DFT results

* tetragonal Cr1 K1 S4 Th1 (I4mm): r2SCAN+rVV10 mean atomic volume 21.9 Å³ per atom
* Pd4PtAlI2 (I4/mmm): r2SCAN+rVV10 mean atomic volume 20.3 Å³ per atom
* MgAuIn (F-43m): GGA-PBEsol mean atomic volume 22.1 Å³ per atom
* orthorhombic Al1 Si2 Y2 (Immm): GGA-PBE mean atomic volume 20.4 Å³ per atom; vs measured: volume = 20.17 Å³/atom (diffraction)